Simulation summary

| Crystal | Space group | Case | Method | Calculated band gap [eV] | experiment |
|---|---|---|---|---|---|
| sulvanite-type Cu$_{3}$TaSe$_{4}$ | - | -1% [111] uniaxial strain | DFT-PBE | 1.60 | unstrained Cu3TaSe4 (P-43m): band gap = 2.35 eV |
| InZnBiS$_{4}$ | I$\bar{4}$ | under 0.5 GPa pressure | DFT-HSE06 | 2.04 | - |
| Y$_{6}$AlGaC$_{2}$ | Fm$\bar{3}$m | - | DFT (LDA) | 0.00 | - |
| LaAuTi2O6 | P4/mmm | - | DFT-PBE | 0.98 | - |